Compound, Symmetry, System, observed, Method, Computed band gap [eV]
RbRhBi3, I4mm, -, -, r2SCAN+rVV10, 0.00
BaIn2F8, C2/m, -, -, DD-r2SCANH with spin-orbit coupling, 8.96
Mn2AlSi, I4/mmm, -, -, DFT (r2SCAN), 0.00
Li3Ag2, Cmcm, -, -, r2SCAN+rVV10, 0.00
PbGa2Te4, Cccm, -, -, hybrid DFT (HSE06), 1.30
Zn2TeS, I-42d, -, ZnS0.5Te0.5 (alloy): band gap 2.36 eV, hybrid DFT (HSE06), 2.51
V6O13, C2/m, -, "V6O13 (phase not stated): band gap 0.12 eV (100 K, insulating phase, approximate, angle-integrated photoemission gap, soft X-ray photoemission)", hybrid DFT (HSE06), 0.00
Sc4Ga4O11, P1, -, -, DD-r2SCANH with spin-orbit coupling, 3.37
ScInTe3, Cmc21, start: r²SCAN, -, GW (G0W0@r2SCAN), 1.48
sulvanite-type Cu3TaSe4, P-43m, -, "band gap 2.36 eV (powder, optical measurement)", hybrid DFT (HSE06), 2.44
Ba3Ga4O9, P-1, -, -, hybrid DFT (HSE06), 4.68
AgInTeS, I212121, -, -, hybrid DFT (HSE06), 1.15